DFT results

Crystal & Space group & Case & Theory & Remark & Result & observed \\
\hline
manganese chromium vanadium selenide (MnCrVSe4) & Cm & - & DFT-r2SCAN & - & u_rms(Mn) along a at 298 K 0.103 Å; Mn rms displacement from equilibrium along b, ⟨u_b²⟩^(1/2), at 298 K 0.104 Å; Mn c-axis RMS displacement at 298 K 0.097 Å; u_rms(Cr) along a at 298 K 0.084 Å; Cr rms displacement from equilibrium along b, ⟨u_b²⟩^(1/2), at 298 K 0.085 Å; Cr c-axis RMS displacement at 298 K 0.091 Å & - \\
AlSO5H & C2/c & - & DFT-r2SCAN & - & high-frequency dielectric constant 2.59; ε_0 − ε_∞ 4.14; RI 1.61; n_max − n_min 0.031; below-gap reflectance 0.054; electronic polarizability 6.34 Å³ per formula unit & - \\
cesium manganese sulfide (Cs2Mn3S4) & Ibam & - & r²SCAN+rVV10 & - & phonon contribution to the Helmholtz free energy (T = 50 K) 31 meV atom⁻¹; phonon contribution to the Helmholtz free energy (T = 100 K) 26 meV atom⁻¹; phonon contribution to the Helmholtz free energy (T = 200 K) 5 meV atom⁻¹; phonon contribution to the Helmholtz free energy (T = 298 K) -27 meV atom⁻¹; phonon contribution to the Helmholtz free energy (T = 600 K) -167 meV atom⁻¹; phonon contribution to the Helmholtz free energy (T = 1000 K) -412 meV atom⁻¹ & - \\
calcium titanium tin oxide (Ca2TiSn2O8) & C2/m & - & DFT-r2SCAN & - & mean force-constant self-term for Ca 128 N/m; mean force-constant self-term for Ti 292 N/m; mean force-constant self-term for Sn 429 N/m; mean force-constant self-term for O 196 N/m & - \\
HgOHF & P212121 & free holes & HSE06 with spin–orbit coupling & - & (S²σ/τ)_max at T = 300 K 13 ×10¹⁰ W/(m K² s); (S²σ/τ)_max at T = 600 K 30 ×10¹⁰ W/(m K² s); (S²σ/τ)_max at T = 900 K 37 ×10¹⁰ W/(m K² s) & - \\
Sr2ZnAs2 & Cmc21 & at 600 K & r²SCAN+rVV10 & - & median mean free path of heat carriers 8.8 nm; median heat-carrier speed 2.2 km/s; median τ_ph (heat carriers) 3.5 ps & - \\
SrCo2As2O8 & R-3 & - & r²SCAN+U & without LO-TO splitting & highest optical phonon frequency at Γ 910 cm-1 & - \\
Ba-Ir-In compound BaIrIn4 & Pmma & - & DFT-r2SCAN & - & per-axis rms displacement of Ba atoms from equilibrium at 0 K 0.041 Å; per-axis rms displacement of Ir atoms from equilibrium at 0 K 0.032 Å; per-axis rms displacement of In atoms from equilibrium at 0 K 0.041 Å & - \\
gallium vanadium oxide (Ga3VO7) & R3m & T/K = 300 & DFT-r2SCAN & - & lattice component of thermal conductivity (κ_l) 4.1 W m⁻¹ K⁻¹; κ_lat without phonon-isotope scattering 4.1 W m⁻¹ K⁻¹; κ_L at 100 nm grain size 3.1 W m⁻¹ K⁻¹; lattice thermal diffusivity 1.6 mm²/s; isochoric heat capacity Cv 2.56 MJ/(m³ K); heat-capacity-weighted phonon–phonon linewidth in per cent of frequency 4.0 & - \\
GeO2 & I-42d & T/K = 300 & DFT-r2SCAN & - & median mean free path of heat carriers 23 nm; median heat-carrier speed 2.9 km/s; median τ_ph (heat carriers) 8.2 ps & - \\
SmTiO3 & Pnma & - & r²SCAN+U & - & samarium phonon band centre 132 cm-1; titanium phonon band centre 305 cm-1; oxygen phonon band centre 398 cm-1 & - \\
rubidium magnesium sulfide (Rb6MgS4) & P63mc & - & r²SCAN+rVV10 & without LO-TO splitting & highest optical phonon frequency at Γ 303 cm-1 & - \\
LaYO2 & R-3m & electrons & HSE06 with spin–orbit coupling & - & thermopower S with 1e+18 carriers/cm³ at 900 K -15 uV/K; thermopower S with 1e+19 carriers/cm³ at 900 K -16 uV/K; thermopower S with 1e+20 carriers/cm³ at 900 K -26 uV/K; thermopower S with 1e+21 carriers/cm³ at 900 K -72 uV/K & - \\
lithium thallium molybdenum oxide (LiTl3Mo2O8) & P63mc & - & DFT-r2SCAN & - & max. e31,f (clamped film) 0.80 C/m²; maximum harvesting FOM (e_31,f)²/(ε_0ε_r) 3.7 GPa & - \\
yttrium tantalum oxide (Y6TaO12) & R-3 & - & DFT-r2SCAN & In frozen waves, with the same functional and other k-points, the mode nearest to the one at 87 cm⁻¹ lies at 117, so that frequency is doubtful & percent change in lattice parameter a per 1% change in volume 0.33; % change in c per 1% change in cell volume 0.34 & - \\
CaAlB3O7 & Cmme & at 300 K & DFT-r2SCAN & - & κ_L,a 9.2 W m⁻¹ K⁻¹; b-axis lattice thermal conductivity 11 W m⁻¹ K⁻¹; κ_L along c 10 W m⁻¹ K⁻¹ & - \\
SrV4O10 & P-1 & - & r²SCAN+U & - & highest phonon frequency ω_max 1031 cm-1; average phonon wavenumber 397 cm-1; Debye temperature from the mean phonon frequency 762 K; widest gap in the phonon density of states 90 cm-1; ZPE 73.9 meV atom⁻¹; c_v at 298 K 0.605 J g⁻¹ K⁻¹ & - \\
gold tin phosphide (Au3SnP7) & P21/m & - & HSE06 with spin–orbit coupling & - & electrical conductivity divided by relaxation time (undoped, third-best conducting axis, 300 K) 0.00010 ×10¹⁸ per Ω m s; electrical conductivity divided by relaxation time (undoped, third-best conducting axis, 600 K) 0.026 ×10¹⁸ per Ω m s; electrical conductivity divided by relaxation time (undoped, third-best conducting axis, 900 K) 0.23 ×10¹⁸ per Ω m s & - \\
sodium gold antimonide (Na2AuSb) & Cmcm & free holes & HSE06 with spin–orbit coupling & - & thermopower S with 1e+18 carriers/cm³ at 300 K 472 uV/K; thermopower S with 1e+19 carriers/cm³ at 300 K 292 uV/K; thermopower S with 1e+20 carriers/cm³ at 300 K 150 uV/K; thermopower S with 1e+21 carriers/cm³ at 300 K 45 uV/K & - \\
Ba5Si2N6 & P212121 & - & DFT-r2SCAN & - & maximum thickness-shear electromechanical coupling coefficient k² 3.2 %; max. e31,f (clamped film) 0.60 C/m²; maximum harvesting FOM (e_31,f)²/(ε_0ε_r) 1.9 GPa & - \\
chalcopyrite CdSiAs2 & - & electron transport & r²SCAN with spin–orbit coupling & - & thermopower S with 1e+18 carriers/cm³ at 900 K -373 uV/K; thermopower S with 1e+19 carriers/cm³ at 900 K -216 uV/K; thermopower S with 1e+20 carriers/cm³ at 900 K -180 uV/K & - \\
ZnTiN2 & Pna21 & - & DFT-r2SCAN & - & mean force-constant self-term for Zn 134 N/m; mean force-constant self-term for Ti 406 N/m; mean force-constant self-term for N 252 N/m & - \\
copper magnesium aluminum oxide (CuMg14AlO16) & P4/mmm & T/K = 600 & DFT-r2SCAN & - & phonon frequency at which cumulative κ_lat reaches 50% of the total 73 cm-1; phonon frequency at which cumulative κ_lat reaches 90% of the total 380 cm-1 & - \\
barium neodymium zinc sulfide (BaNd2ZnS5) & I4/mcm & - & DFT-r2SCAN & - & per-axis rms displacement of Ba atoms from equilibrium at 0 K 0.042 Å; per-axis rms displacement of Nd atoms from equilibrium at 0 K 0.036 Å; per-axis rms displacement of Zn atoms from equilibrium at 0 K 0.045 Å; per-axis rms displacement of S atoms from equilibrium at 0 K 0.055 Å & - \\
barium copper scandium oxide (Ba4Cu3ScO9) & Pm-3n & - & DFT-r2SCAN & without LO-TO splitting & highest optical phonon frequency at Γ 673 cm-1 & - \\
gamma′-V2O5 & Pnma & - & DFT-r2SCAN & - & volume per atom 13.8 A^3/atom & V2O5 (Pmmn): volume 12.80 Å³/atom (292 K, diffraction) \\
α-Zn2V2O7 & C2/c & V 2p3/2 core level & DFT-HSE06 & - & binding energy below the valence band edge 514.23 eV & - \\
CaBi2O4 & C2/c & electrons & r²SCAN with spin–orbit coupling & - & (S²σ/τ)_max at T = 300 K 7.0 ×10¹⁰ W/(m K² s); (S²σ/τ)_max at T = 600 K 12 ×10¹⁰ W/(m K² s); (S²σ/τ)_max at T = 900 K 14 ×10¹⁰ W/(m K² s) & - \\
AlGeP & P3m1 & electron transport & HSE06 with spin–orbit coupling & - & thermopower S with 1e+18 carriers/cm³ at 600 K -603 uV/K; thermopower S with 1e+19 carriers/cm³ at 600 K -405 uV/K; thermopower S with 1e+20 carriers/cm³ at 600 K -216 uV/K; thermopower S with 1e+21 carriers/cm³ at 600 K -80 uV/K & - \\
Ge3SiO8 & P3221 & - & DFT-r2SCAN & signs depend on the cell's orientation & r11^ion 0.16 pm/V; r41^ion -0.15 pm/V & - \\
MoO3 & P63/m & - & DFT-r2SCAN & - & highest phonon frequency ω_max 1054 cm-1; highest zone-center longitudinal optical phonon frequency 1053 cm-1; average phonon wavenumber 410 cm-1; Debye temperature from the mean phonon frequency 787 K; widest gap in the phonon density of states 99 cm-1; ZPE 76.3 meV atom⁻¹ & MoO3 (Pnma): Debye temperature 340 K (calorimetric, specific heat) \\
Ga5As3S3 & Pmm2 & T/K = 600 & DFT-r2SCAN & - & κ_L,a 8.7 W m⁻¹ K⁻¹; b-axis lattice thermal conductivity 3.5 W m⁻¹ K⁻¹; κ_L along c 5.7 W m⁻¹ K⁻¹ & - \\